Computed values

Formula, Symmetry, Case, Method, Remark, ω_max(Γ) [1/cm], experiment
SiS2, Pna21, -0.75% (001) biaxial strain, PET-OMAD-S (machine-learned potential), without LO-TO splitting, 562, "unstrained SiS2 (bulk chain structure of edge-sharing tetrahedra, Ibam): highest zone-centre phonon = 630 cm⁻¹ (Raman)"
LiAgMoO4, I-4, -, DFT (LDA), without LO-TO splitting, 880, -
ScW, P4/nmm, -, DFT (r2SCAN), without LO-TO splitting, 246, -
KMg2Cd2As3, R-3m, -, DFT (r2SCAN), without LO-TO splitting, 336, -
SrSc2HfO6, R3, -, HISS, without LO-TO splitting, 703, -
Cd4Zn3S6Se, R3m, -1% biaxial strain in the (0001) plane, DFT (PBEsol), without LO-TO splitting, 335, -
LaCu2InO4, P-3m1, +3% biaxial strain in the (0001) plane, hybrid DFT (HSE06), without LO-TO splitting, 704, -
gamma-InSe, R3m, at 4.5 GPa, r2SCAN+D3(BJ), without LO-TO splitting, 248, "InSe (gamma (layered), R3m) at ambient pressure: highest zone-centre phonon = 227 cm⁻¹ (Raman)"
Ca2BeN2, I4/mmm, -, DFT (r2SCAN), without LO-TO splitting, 1229, -
MoAs, P4/nmm, -, PET-OMAD-S (machine-learned potential), without LO-TO splitting, 251, -
ZrWSe2Te2, P3m1, -, rVV10, without LO-TO splitting, 252, -
CaNiSi2, R-3m, -, HISS, without LO-TO splitting, 351, -
Sn4SSe2Te, P2/m, -, DFT (r2SCAN), without LO-TO splitting, 156, -
Sc2In2GaN5, C2/m, -, DFT (r2SCAN), without LO-TO splitting, 620, -
rutile SnO2, P42/mnm, "+1.6% uniaxial strain along [110], other dimensions held", HISS, without LO-TO splitting, 797, "unstrained SnO2 (rutile (cassiterite), P42/mnm): highest zone-centre phonon = 773 cm⁻¹ (Raman)"
Zn3Pt6CoNi2, C2/m, -, MACE-MPA-0 (machine-learned potential), without LO-TO splitting, 214, -
Sc3AgGa2, P4/mmm, -, DFT (PBEsol), without LO-TO splitting, 227, -
Y2AlSi2, Immm, -1% biaxial strain in the (001) plane, DFT (r2SCAN), without LO-TO splitting, 379, -
FeNi3Al4, P4/mmm, "+2.4% biaxial strain in the (100) plane, other dimensions held", PET-OMAD-S (machine-learned potential), without LO-TO splitting, 357, -
antiperovskite K3OI, -, -, DFT (r2SCAN), without LO-TO splitting, 219, -
Ge5Si2C, Cmm2, -, DFT (PBEsol), without LO-TO splitting, 585, -
wurtzite CdO, -, -, DFT (r2SCAN), without LO-TO splitting, 437, "CdO (rocksalt, Fm-3m): highest zone-centre phonon = 262 cm⁻¹ (infrared measurements)"
CdZn3SeTe3, Amm2, +1% (010) biaxial strain, DFT (r2SCAN), without LO-TO splitting, 190, -
V3Ag4, P6/mmm, -, DFT (PBEsol), without LO-TO splitting, 274, -
SnGe6Si, I-4, +3% (001) biaxial strain, GFN1-xTB (tight binding), without LO-TO splitting, 287, -
PbB2SnO6, R-3, +3% axial strain along [0001] at fixed cross-section, DFT (PBEsol), without LO-TO splitting, 1201, -
YNbO4, P2/c, +2.4% axial strain along [100] at fixed cross-section, DFT (PBEsol), without LO-TO splitting, 774, "unstrained YNbO4 (M fergusonite (monoclinic), C2/c): highest zone-centre phonon = 815 cm⁻¹ (powder, Raman-active modes only, Raman spectroscopy)"
InGe, P4/mmm, -, hybrid DFT (HSE06), without LO-TO splitting, 127, -
HfTi2Ag3, P4/mmm, -, DFT (PBEsol), without LO-TO splitting, 212, -
PtSnTe3S, P3m1, -, rVV10, without LO-TO splitting, 208, -
Sn3HfO8, P-4m2, 2.5 GPa, DFT (r2SCAN), without LO-TO splitting, 777, -
magnetite (Fe3O4), Fd-3m, "+3% uniaxial strain along [001], other dimensions held", DFT (PBEsol), doubtful; without LO-TO splitting, 598, "unstrained Fe3O4 (magnetite (inverse spinel), Fd-3m): highest zone-centre phonon = 667 cm⁻¹ (micro-Raman)"